At the r2SCAN+rVV10 level, VLiO<sub>2</sub>F (Cc) shows a V/N of 9.5 Å3/atom.
According to r²SCAN, hexagonal TaSi<sub>2</sub> has a crystal density of 9.11 g/cm3, an E<sub>hull</sub> (compound itself excluded from the hull) of -104 meV atom⁻¹, a cohesion energy of 6.22 eV per atom and a DOS at E<sub>F</sub> of 0.31 per eV per atom. Experiment gives it a density of 9.1 g/cm³ (ceramic, 298 K).
According to r2SCAN+U, Mn<sub>4</sub>Li<sub>5</sub>O<sub>10</sub> (C2) (remark: the magnetic order is undecided) has a net spin moment of 0.05 Bohr magnetons per atom.
According to r²SCAN, MoCrLiCl<sub>7</sub> (Pc) has a largest atomic magnetic moment of 2.68 Bohr magnetons, a μ_0M_s of 0.13 T and a magnetic energy difference ΔE = E<sub>other</sub> − E<sub>FM</sub> (lowest-energy other order) of -68 meV per magnetic atom.
According to r2SCAN+rVV10, Cu<sub>2</sub>BiAgI<sub>6</sub> (C2) has a net spin moment of 0.00 Bohr magnetons per atom.
According to r²SCAN, Au<sub>2</sub>GdSi<sub>2</sub> (I4/mmm) has a net spin moment of 0.00 Bohr magnetons per atom.
According to r²SCAN, Fe<sub>2</sub>K<sub>3</sub>O<sub>4</sub> (Fddd) has a net spin moment of 0.00 Bohr magnetons per atom.
According to r2SCAN+D3, Cu<sub>6</sub>SI<sub>4</sub> (P3m1) has a formation energy per atom of -0.11 eV per atom.
According to DD-RSH-CAM with spin-orbit coupling, GaLiSe<sub>2</sub> (I-42d) has a computed energy gap of 3.91 eV. Measurements on it find a band gap of 3.3 eV (powder, diffuse reflectance).
At the PBE level, Y2CuO2Se2 (P-4m2) shows a crystal density of 5.58 g/cm3, an E<sub>hull</sub> (compound itself excluded from the hull) of 64 meV atom⁻¹, a cohesion energy of 5.54 eV per atom and a DOS at E<sub>F</sub> of 0.45 per eV per atom.
According to r2SCAN+D4, IrTeI (C2/m) has a formation energy per atom of -0.22 eV per atom.
At the PBE level, MnNi5Pd2 (Immm) shows a net spin moment of 0.97 Bohr magnetons per atom.
According to PBEsol+DMFT at 600 K, K2Mn2O7Zn (P-42_1m, #113) (double counting: following, kelvin: 600) has a magnetic-ion contribution to the states at the poorer edge of that gap of 57 %.
According to PBEsol+DMFT at 600 K, paramagnetic, α-MnSO<sub>4</sub> (double counting: following, kelvin: 600) has a PM-phase electronic gap within DMFT of 5.9 eV, a largest long-lived local moment of the paramagnet along a single axis from dynamical mean-field theory of 4.9 Bohr magnetons and a maximum DMFT instantaneous local moment √⟨m_z²⟩ of 4.88 Bohr magnetons.
According to r2SCAN+U, U<sub>2</sub>CoO<sub>6</sub> (P321) has a formation energy per atom of -3.13 eV per atom.
According to r²SCAN, filled skutterudite Ru<sub>4</sub>SrSb<sub>12</sub> has a crystal density of 7.92 g/cm3, an E<sub>hull</sub> (compound itself excluded from the hull) of -17 meV atom⁻¹, a cohesion energy of 3.75 eV per atom and a DOS at E<sub>F</sub> of 0.43 per eV per atom.
According to r2SCAN+D4, Se<sub>4</sub>S<sub>4</sub>Cl<sub>8</sub> (I4) has a V/N of 31.8 Å3/atom.
According to r2SCAN+U, Pd<sub>2</sub>MnF<sub>7</sub> (P2<sub>1</sub>) has a net spin moment of 0.00 Bohr magnetons per atom.
At the r²SCAN level, BaMnB<sub>2</sub>O<sub>6</sub> (R-3) shows a formation energy per atom of -2.62 eV per atom.
At the r²SCAN level, Ni<sub>4</sub>Fe<sub>8</sub>Ce (I4/mmm) shows a formation energy per atom of -0.08 eV per atom.
According to PBE, D024 Pd<sub>3</sub>Zr has a crystal density of 10.43 g/cm3, an E<sub>hull</sub> (compound itself excluded from the hull) of -145 meV atom⁻¹, a cohesion energy of 5.16 eV per atom and a DOS at E<sub>F</sub> of 0.21 per eV per atom.
According to r²SCAN, LuLaAg<sub>2</sub>S<sub>4</sub> (P-1) has a net spin moment of 0.00 Bohr magnetons per atom.
At the r²SCAN level, SrMgAsF (P4/nmm) shows a high-frequency dielectric constant ε<sub>∞</sub> (r2SCAN) of 5.51.
According to PBE0, LiBF4 (Pmn21) has a computed E<sub>g</sub> (direct) of 12.09 eV and a crystal density of 2.54 g/cm3. In experiments on LiBF4 (orthorhombic), the density is 1.967 g/cm³.
At the r²SCAN level, Eu<sub>2</sub>O<sub>5</sub>C (Cmcm) shows a largest atomic magnetic moment of 5.97 Bohr magnetons, a μ_0M_s of 1.36 T and a magnetic energy difference ΔE = E<sub>other</sub> − E<sub>FM</sub> (lowest-energy other order) of 0.0 meV per magnetic atom.
According to r²SCAN, NpNaF<sub>6</sub> (Fm-3m) has a formation energy per atom of -3.49 eV per atom.
According to PBE, SrCuAl2Si (I4mm) has a V/N of 19.3 Å3/atom.
At the r²SCAN level, NaMgBi (Pnma) shows a V/N of 27.9 Å3/atom.
At the r2SCAN+rVV10 level, Tl<sub>7</sub>Sb<sub>6</sub>S<sub>13</sub> (R-3) shows a V/N of 25.7 Å3/atom.
According to a test of r2SCAN+U's magnetic order (no splitting calculated), Fe3RuV2O12 (Cc) has a HSE06 mean altermagnetic band splitting of 0.000 eV.
According to r²SCAN, Cr<sub>2</sub>LaNaO<sub>8</sub> (I-4) has a V/N of 13.0 Å3/atom.
According to PBE, B2O3 (I213) has a computed E<sub>g</sub> (direct) of 6.16 eV.